With DFT-LDA, we obtain for P substituting for O (site 1 of 2) in NaO [P31m] (1 in 18) a net magnetic moment of the simulation cell (spin only) of 1 μ_B and a largest local spin magnetic moment μ_spin of 0.225 μ_B.
Calculations on In4N3Sb [Pmm2] with PET-MAD-S 1.6 (machine-learned potential) yield a formation energy per atom of 0.06 eV/atom.
Calculations on titanium orthosilicate (TiSiO4) [C2] with r2SCAN+SOC yield a cell volume per atom of 17.5 Å^3/atom.
With HSE06@PBE, we obtain for Cd2SnSiO6 [R3] a theoretical band gap E_g of 2.25 eV.
With DFT (PBE), we obtain for the (100) facet of alpha-cristobalite silica (10.2 Å film) a theoretical minimum direct band gap of 2.247 eV. As measured, bulk SiO2 (P42/mnm) has an optical gap of 8.75 eV (single crystal, 290 K, optical absorption threshold).
Calculations on Sn3Ge [I-42d] with MACE-MPA-0 (machine-learned potential) yield a cell volume per atom of 26.0 Å^3/atom.
Calculations on Au3CuIn2 [P4mm] with DFT (PBEsol) yield a mean density of states in a window of roughly ±0.2 eV centred on E_F of 0.308 states/eV per atom.
With DFT (PBE), we obtain for the (010) facet of MgCdZn2Te4 [Cm] (11.2 Å film) an ionisation energy of 5.35 eV.